Calculated properties

Within r²SCAN+U, orthorhombic Cu1 La1 O3 (Cmme, no. 67) is found to have a calculated bandgap energy of 0.66 eV. tetragonal Bi1 Ca2 (I4/mmm, no. 139) was studied in hybrid DFT (HSE06), where its calculated bandgap energy equals 0.46 eV. hexagonal trifluorosulfonium tetrafluoroborate (P6_3mc, no. 186) was studied in hybrid DFT (HSE06), where its calculated bandgap energy equals 7.94 eV. Within hybrid DFT (HSE06), Si3H4 (P3) is found to have a calculated bandgap energy of 2.73 eV. triclinic B4 Ge1 O14 Si1 Sr4 (P1, no. 1) was studied in hybrid DFT (HSE06), where its calculated bandgap energy equals 6.02 eV. Within DFT (r2SCAN), AgCuB2Se4 (I-4) is found to have a calculated bandgap energy of 1.99 eV. Within hybrid DFT (HSE06), monoclinic As11 Si15 (P2/m, no. 10) is found to have a calculated bandgap energy of 1.07 eV. Within hybrid DFT (HSE06), rhombohedral Sb1 Sc1 Se3 (R3m, no. 160) is found to have a calculated bandgap energy of 1.24 eV. Within hybrid DFT (HSE06), orthorhombic silicon monotelluride (Cmc2_1, no. 36) is found to have a calculated bandgap energy of 0.99 eV. Experimentally, SiTe (amorphous) has an optical gap of 1.24 eV (mobility edge to mobility edge transition, pump-probe reflectivity). trigonal As8 Mo3 Te8 W1 (P3m1, no. 156) was studied in hybrid DFT (HSE06), where its calculated bandgap energy equals 1.02 eV. Within hybrid DFT (HSE06), triclinic O26 Sb1 Ta3 Zr8 (P1, no. 1) is found to have a calculated bandgap energy of 4.88 eV. Within HSEsol, indium monophosphide (non-spin-polarized) is found to have a calculated bandgap energy of 1.41 eV. Measurements on InP (zincblende, F-43m) find a band gap of 1.29 eV (300 K). Within hybrid DFT (HSE06), hexagonal lutetium scandium oxide (P6_3cm, no. 185) is found to have a calculated bandgap energy of 4.71 eV. α-diboron trioxide (P3_121, no. 152) was studied in hybrid DFT (HSE06), where its calculated bandgap energy equals 8.46 eV. When it is measured, the band gap is 9.0 eV (α, hexagonal). Within DD-r²SCANH, rhombohedral sodium vanadium trioxide (R-3, no. 148) is found to have a calculated bandgap energy of 4.86 eV. Measurements on NaVO3 (C2/c) find a band gap of 3.1 eV (powder, 295 K, diffuse reflectance). Within hybrid DFT (HSE06), tetragonal calcium silicon nitride (I-42d, no. 122) is found to have a calculated bandgap energy of 5.40 eV. In experiments on CaSiN2 (orthorhombic, Pbca), the optical gap is 4.16 eV (approximate value, diffuse reflection spectrum). tetragonal Au2 Cs1 Zn2 (I4/mmm, no. 139) was studied in DFT (r2SCAN), where its calculated bandgap energy equals 0.00 eV. MgSnP2 (P41212) was studied in hybrid DFT (HSE06), where its calculated bandgap energy equals 1.93 eV. Within HSE06+D3, trigonal Ge2 Sb2 Se4 Te1 (P-3m1, no. 164) is found to have a calculated bandgap energy of 0.42 eV. Within hybrid DFT (HSE06), ZnHf2N2S2 (R-3m) is found to have a calculated bandgap energy of 2.50 eV. Within hybrid DFT (HSE06), rhombohedral Ac1 B6 O18 Ra6 Tm1 (R-3, no. 148) (remark: 4f levels left out) is found to have a calculated bandgap energy of 5.63 eV. Within hybrid DFT (HSE06), orthorhombic O4 Ti1 V1 (Aem2, no. 39) is found to have a calculated bandgap energy of 2.72 eV. Within hybrid DFT (HSE06), LiCuO2 (R-3m) is found to have a calculated bandgap energy of 2.43 eV. hexagonal diyttrium dioxide sulfide (P6_3/mmc, no. 194) was studied in hybrid DFT (HSE06), where its calculated bandgap energy equals 3.95 eV. Experiment gives Y2O2S (P-3m1) a band gap of 4.7 eV. rhombohedral bismuth monophosphide (R3m, no. 160) was studied in r²SCAN+rVV10 (remark: without spin-orbit coupling), where its calculated bandgap energy equals 0.18 eV. Within hybrid DFT (HSE06), orthorhombic F2 O10 Pb1 Ta3 Te1 Tl1 (Cmc2_1, no. 36) is found to have a calculated bandgap energy of 5.06 eV. PTeI (R3m) was studied in HSE06+D3, where its calculated bandgap energy equals 0.90 eV. Within DFT (r2SCAN), Na2InAlSn4 (P21) is found to have a calculated bandgap energy of 0.49 eV. Within hybrid DFT (HSE06), Mg10Cr3S13 (R3) is found to have a calculated bandgap energy of 1.62 eV. Within hybrid DFT (HSE06), half-Heusler NbIrGe is found to have a calculated bandgap energy of 1.29 eV. orthorhombic Br1 Ga1 Se1 (Pnnm, no. 58) was studied in HSE06+D3, where its calculated bandgap energy equals 3.22 eV. Within hybrid DFT (HSE06), monoclinic Ba3 Nb4 O26 Si4 Ta2 (Cm, no. 8) is found to have a calculated bandgap energy of 4.37 eV.